Calculated properties

Task: estimate the DFT (r2SCAN) result for ZrTa5CN2 (P3m1).
Answer: mean atomic volume 13.9 Å3/atom

Task: estimate the DFT (r2SCAN) result for In2Cu3Ni (P-3m1) (remark: without LO-TO splitting).
Answer: highest optical phonon frequency at Γ 198 cm^-1

Experiment gives unstrained VSr2O4 (I4/mmm) a = 3.827, c = 12.548 Å (powder, 20 K, high-resolution synchrotron XRD).
Q: What does DFT (r2SCAN) give for α-VSr2O4 (+1.6% biaxial strain parallel to (100))?
A: The lattice constant c is 12.91 Å, the mass per unit volume is 5.156 g/cm^3, the average nearest-neighbor distance ⟨dNN⟩ is 2.117 Å, the smallest first-neighbour distance of strontium is 2.546 Å, the largest Sr–ligand distance in the first coordination shell is 2.699 Å and the out-of-plane strain normal to (100) is -0.991 %.

Task: estimate the PET-OMat-S (machine-learned potential) result for Zr3InN (Pm-3m).
Answer: arithmetic mean of the Voigt and Reuss shear moduli 31.34 GPa, aggregate Young's modulus Y (VRH) 87.28 GPa, single-crystal elastic constant C11 170.4 GPa, single-crystal elastic constant C12 117.6 GPa, single-crystal elastic constant C44 35.13 GPa and VRH Poisson's ratio 0.392